Calculated properties

We ran HISS on beta-lutetium pyrosilicate and found that its computed largest E$_{g}$ near the Fermi energy is 7.466 eV and its computed HOMO-LUMO energy gap ΔE$_{HL}$ is 7.466 eV. As measured, it has an optical gap of 7.15 eV (10 K, exciton peak in synchrotron VUV luminescence excitation). We ran HSE06 on Te substituting for As in orthorhombic Ga$_{4}$P$_{3}$As (#17) (substitution level 1/4) and found that its computed largest E$_{g}$ near the Fermi energy is 1.733 eV and its computed HOMO-LUMO energy gap ΔE$_{HL}$ is 0.000 eV. As measured, GaP0.75As0.25 (alloy, F-43m) has a band gap of 2.12 eV (300 K, indirect, single-crystal epitaxial film, optical measurement). When a neutral native O interstitial in trigonal TiMn$_{2}$O$_{6}$ (#162) (27 atoms/cell) is calculated with r2SCAN (remark: not the ground state), the computed largest E$_{g}$ near the Fermi energy is 1.227 eV and the computed HOMO-LUMO energy gap ΔE$_{HL}$ is 1.227 eV. We ran PBEsol on Fe substituting for V in MgVO3 (Cmcm) (1 in 8) (remark: doubtful) and found that its computed largest E$_{g}$ near the Fermi energy is 0.648 eV. We ran DD-RSH-CAM on As substituting for P in paraelectric SnPS$_{3}$ (substitution level 1/8) (remark: doubtful: the cells may differ in a second way, such as a distortion that only some of them made, so their differences needn't come from the stated change) and found that its computed largest E$_{g}$ near the Fermi energy is 2.929 eV and its computed HOMO-LUMO energy gap ΔE$_{HL}$ is 2.929 eV. We ran r2SCAN+D4 on tetragonal Ga$_{3}$Al$_{3}$P$_{4}$As$_{2}$ (#115) and found that its computed largest E$_{g}$ near the Fermi energy is 1.708 eV and its computed HOMO-LUMO energy gap ΔE$_{HL}$ is 1.708 eV. When Cl substituting for Se (site 3 of 6) in Ge8SSe6Te (P1) (1 in 12) is calculated with HSE06, the computed largest E$_{g}$ near the Fermi energy is 0.723 eV and the computed HOMO-LUMO energy gap ΔE$_{HL}$ is 0.000 eV. When RbAlPH (P63mc) is calculated with HSE06, the computed largest E$_{g}$ near the Fermi energy is 2.974 eV and the computed HOMO-LUMO energy gap ΔE$_{HL}$ is 2.974 eV. When Pd substituting for Al in B3 aluminum phosphide (substitution level 1/27) is calculated with optB88-vdW (remark: doubtful: the moment doesn't fit the electron count, so bands are partly filled on this k-mesh), the computed largest E$_{g}$ near the Fermi energy is 0.821 eV and the computed HOMO-LUMO energy gap ΔE$_{HL}$ is 0.000 eV. In the lab, undoped AlP (F-43m) shows a band gap of 2.52 eV. When trigonal TiSi$_{3}$C$_{4}$ (#156) is calculated with HSE06, the computed largest E$_{g}$ near the Fermi energy is 1.505 eV and the computed HOMO-LUMO energy gap ΔE$_{HL}$ is 1.505 eV. When the neutral S vacancy (2-fold site) in monoclinic indium sulfide (#8) (35 atoms/cell) is calculated with HSE06, the computed largest E$_{g}$ near the Fermi energy is 2.337 eV and the computed HOMO-LUMO energy gap ΔE$_{HL}$ is 2.337 eV. As measured, undoped In2S3 (I41/amd) has a band gap of 2.12 eV (powder, optical characterisation). When As substituting for P in rhombohedral BaMg$_{2}$P$_{2}$O$_{8}$ (#148) (x_As = 25%) is calculated with HISS+SOC, the computed largest E$_{g}$ near the Fermi energy is 7.950 eV and the computed HOMO-LUMO energy gap ΔE$_{HL}$ is 7.950 eV. When K substituting for Sr in cubic SrAuP (#198) (substitution level 1/8) is calculated with HSE06, the computed largest E$_{g}$ near the Fermi energy is 1.018 eV and the computed HOMO-LUMO energy gap ΔE$_{HL}$ is 0.000 eV. We ran LDA on Ti substituting for Ga in B1 gallium nitride (substitution level 1/27) and found that its computed largest E$_{g}$ near the Fermi energy is 0.520 eV and its computed HOMO-LUMO energy gap ΔE$_{HL}$ is 0.000 eV. As measured, undoped GaN (2H, P63mc) has a band gap of 3.39 eV (direct). When S substituting for O (3-fold site) in monoclinic LuBiO$_{4}$ (#15) (substitution level 1/16) is calculated with r2SCAN, the computed largest E$_{g}$ near the Fermi energy is 2.990 eV and the computed HOMO-LUMO energy gap ΔE$_{HL}$ is 0.658 eV. When MnIn2GeO6 (R3) is calculated with r2SCAN+rVV10, the computed largest E$_{g}$ near the Fermi energy is 0.832 eV and the computed HOMO-LUMO energy gap ΔE$_{HL}$ is 0.309 eV.